Simulation summary

With LDA, we obtain for a sheet of beta-MgCl2 [P-3m1] (4 layers) a VBM depth below vacuum of 8.21 eV.
With PBE+D3(BJ), we obtain for a free-standing 2D crystal of CdI2-type magnesium diiodide (3 layers) an electron effective mass m* of 0.40 m0.
With r2SCAN, we obtain for the (110) facet of γ-cuprous bromide (8.1 Å film) a mean nearest-neighbor separation of 2.380 Å, a slab thickness between the outermost nuclei of 6.479 Å and a minimum interatomic distance of 2.366 Å.
In the lab, bulk Ti2O3 (corundum, R-3c) shows a band gap of 0.1 eV (approximate, low-temperature insulating phase). With PBEsol, we obtain for the (10-11) facet of corundum-type titanium sesquioxide (4.2 Å film) a theoretical band gap of 0.28 eV.
With rev-vdW-DF2, we obtain for the (100) facet of orthorhombic WPtPd [Imm2, No. 44] (4.1 Å film) (remark: doubtful: it includes the strain energy of another functional's geometry) a surface energy γ of 2.73 J m⁻².
In the lab, CdS (P63mc) shows a formation enthalpy of -161.9 kJ/mol, or -0.839 eV/atom (greenockite, 298.15 K). With PET-OMat-S+D3(BJ) (machine-learned potential), we obtain for wurtzite cadmium(II) sulfide an E<sub>form</sub> of -0.69 eV per atom.
In experiments on KLaTiO4 (P4/nmm), the volume is 14.20 Å³/atom (298 K, diffraction). With r2SCAN, we obtain for layered perovskite KLaTiO<sub>4</sub> an average volume per atom of 14.2 Å³/atom.
Calculations on SnGe2O6 [C2/c] with rigid-ion Morse (force field) yield an average volume per atom of 13.7 Å³/atom.
Calculations on Pt2S3Te [P3m1] with PBE+D3(BJ) yield a lattice parameter a of 3.704 Å and a c of 9.397 Å.
With r2SCAN, we obtain for the (11-20) facet of trigonal In<sub>2</sub>GaP<sub>2</sub>Sb [P3m1, No. 156] (4.3 Å film) a theoretical direct band gap of 1.979 eV.
Calculations on a neutral Au-on-Mg antisite in B2 MgAu [Pm-3m] (32-atom cell, Mg-rich) with PBE+D3 (remark: doubtful: it includes the strain energy of another functional's geometry) yield a ΔE<sub>f</sub> of 2.24 eV.
Calculations on the (001) facet of orthorhombic platinum monosilicide [Pnma, No. 62] (8.9 Å film) with PBE (remark: doubtful: it includes the strain energy of another functional's geometry) yield a surface energy γ of 1.59 J m⁻².
Calculations on a neutral Al-on-In antisite defect in cubic ordered Al<sub>0.75</sub>In<sub>0.25</sub>N [P-43m, No. 215] (32-atom cell, from the pure elements) with PET-OMat-S+D3(BJ) (machine-learned potential) yield a ΔE<sub>f</sub> of -3.26 eV.
Calculations on the (0001) facet of trigonal EuCd<sub>2</sub>As<sub>2</sub> [P-3m1, No. 164] (21.8 Å film) with PBE yield a theoretical band gap of 0.00 eV.
With MACE-MPA-0 (machine-learned potential), we obtain for a neutral missing Te atom in trigonal HfSeTe [P3m1, No. 156] (27-atom cell, from the pure elements) (remark: doubtful: it includes the strain energy of another functional's geometry) a ΔE<sub>f</sub> of 1.80 eV.
In the lab, ZrO2 (phase not stated) shows a band gap of 5.8 eV. With HSE06@PBE, we obtain for orthorhombic zirconium oxide (ZrO<sub>2</sub>) [Pca2<sub>1</sub>, No. 29] a theoretical band gap of 5.95 eV.